First-principles data

Within vdW-DF3-opt2, rock-salt EuSe is found to have a formation energy from the elements of -2.10 eV atom⁻¹. In the lab, it shows a formation enthalpy of -392.4 kJ/mol (rock-salt, 298 K).

NaCl-type UN was studied in r2SCAN0, where its formation energy from the elements equals -2.02 eV atom⁻¹. As measured, it has a formation enthalpy of -290.8 kJ/mol, or -1.507 eV/atom (298 K).

orthorhombic Cu2ZnSiS4 was studied in HSEsol, where its computed bandgap energy equals 2.68 eV. As measured, it has a band gap of 2.99 eV (wurtz-stannite, indirect, E perpendicular to c, extrapolated to 0 K).

Ca3Al2Si3O12 (Ia-3d) was studied in MS2, where its c33 equals 320 GPa, its c44 equals 102 GPa and its c66 equals 102 GPa. In the lab, it shows a C44 of 105 GPa (295 K, Brillouin scattering).

L12 FePt3 (Pm-3m) was studied in HSE06+D3, where its formation energy from the elements equals -0.41 eV atom⁻¹. Measurements on FePt3 (Pm-3m) find a formation enthalpy of -82.78 kJ/mol (high-temperature direct synthesis calorimetry).

Within vdW-DF-cx, CsCl-type CsBr is found to have a formation energy from the elements of -1.87 eV atom⁻¹. When CsBr (Pm-3m) is measured, the formation enthalpy is -400 kJ/mol (298 K).

Within B3LYP, K3CdB5O10 (P21/c) (remark: it relaxed far from the starting structure) is found to have a length of lattice vector a of 7.833 Å, a length of lattice vector b of 19.580 Å, a c-axis length of 8.565 Å and a unit-cell angle β of 120.15 degrees.

Within r2SCAN meta-GGA, BIBO (BiB3O6) is found to have a cohesion energy of 6.05 eV atom⁻¹.

K2Au2SnS4 (P-1) was studied in HSE06 hybrid DFT (remark: it relaxed far from the starting structure), where its computed bandgap energy equals 3.12 eV. In the lab, K2Au2SnS4 (P-1) shows a band gap of 2.75 eV (triclinic).

γ-CsPbI3 (Pnma) was studied in DFT (PBE), where its computed bandgap energy equals 1.82 eV.

Within LC-ωPBE, chalcostibite CuSbS2 (Pnma) (on the r2SCAN+rVV10 structure) is found to have a computed smallest valence-to-conduction band separation at the same k-point of 6.04 eV. As measured, it has a smallest direct gap of 1.6 eV (300 K, optical absorption).

Within B3LYP, Fe2P (P-62m) is found to have an average volume per atom of 12.9 Å³ per atom. Experimentally, Fe2P (P-62m) has a volume of 11.46 Å³/atom (295 K, diffraction).

CsCu2I3 (Cmcm) was studied in r2SCAN0, where its computed bandgap energy equals 4.27 eV.

Within PBE0, CeRu4P12 (Im-3) is found to have an average volume per atom of 15.2 Å³ per atom.

zinc-blende AlAs was studied in DFT (PBEsol), where its highest zone-center phonon frequency with LO-TO splitting equals 389 cm^-1 and its Γ-point LO phonon wavenumber equals 389 cm^-1. In the lab, AlAs (F-43m) shows a zone-centre LO phonon of 12.1 THz (cubic).

PbAlO(BO3) (Pnma) was studied in r2SCAN+rVV10, where its bulk modulus B0 equals 93 GPa.

Within DFT (PBEsol), Cr5Ge3 (I4/mcm) is found to have a formation energy from the elements of -0.04 eV atom⁻¹.

Within r2SCAN-L, CsCuZrS3 (Cmcm) is found to have an average volume per atom of 24.0 Å³ per atom.

Within optB86b-vdW, PtCu3 (Pm-3m) is found to have an average volume per atom of 12.7 Å³ per atom.

Within vdW-DF3-opt2, KAg2SbS3 (P-1) is found to have a length of lattice vector a of 6.709 Å, a length of lattice vector b of 9.397 Å, a c-axis length of 10.772 Å, an α of 90.17 degrees, a unit-cell angle β of 93.38 degrees and a γ of 91.02 degrees.

Ba2BiInS5 (Cmc21) was studied in SCAN, where its length of lattice vector a equals 4.184 Å, its length of lattice vector b equals 18.516 Å and its c-axis length equals 12.837 Å. Experimentally, it has a = 4.253, b = 18.252, c = 12.685 Å (293 K, diffraction, on the paper's own axes).

Within HSE06 hybrid DFT, GdAlO3 perovskite (Pnma) is found to have a length of lattice vector a of 5.313 Å, a length of lattice vector b of 7.436 Å and a c-axis length of 5.237 Å. When GdAlO3 (Pnma) is measured, a = 5.29, b = 7.44, c = 5.25 Å (powder XRD, on the paper's own axes).

Within r2SCAN+U, mullite-type BiMn2O5 is found to have an average volume per atom of 11.7 Å³ per atom. In the lab, it shows a volume of 11.59 Å³/atom (diffraction).

TiAl3-type TaPd3 was studied in r2SCAN-L, where its length of lattice vector a equals 3.923 Å and its c-axis length equals 8.055 Å. As measured, it has a = 3.88, c = 7.978 Å (diffraction).